First-principles data

Calculations on AlIn3Br12 in C2 with HSE06+D3 yield a volume per atom of 31.6 Å³/atom.
With SevenNet-l3i5 (machine-learned potential), we obtain for Rh3Pt2Ni in P3m1 (remark: not the ground state) a volume per atom of 14.2 Å³/atom.
With DFT (r2SCAN), we obtain for TiCuSi in P6_3/mmc a volume per atom of 13.6 Å³/atom.
Calculations on SrCuSn in P6_3/mmc with hybrid DFT (HSE06) yield a volume per atom of 27.7 Å³/atom.
With DFT (PBEsol), we obtain for HfZr2N in Cmc2_1 (biaxial ε∥ = -4.5%, (010) plane) a volume per atom of 16.4 Å³/atom.
With PET-OMat-S (machine-learned potential), we obtain for NbW2Mo3Co7 in R3m (biaxial ε∥ = -2.4%, (0001) plane) a volume per atom of 12.5 Å³/atom.
With DFT (r2SCAN), we obtain for ZrIr in Pmma a volume per atom of 17.9 Å³/atom. Experiment gives ZrIr (Pm-3m) a volume of 18.26 Å³/atom (diffraction).
With PET-OMat-S (machine-learned potential), we obtain for B5P2BiSb2 in R3m a volume per atom of 16.2 Å³/atom.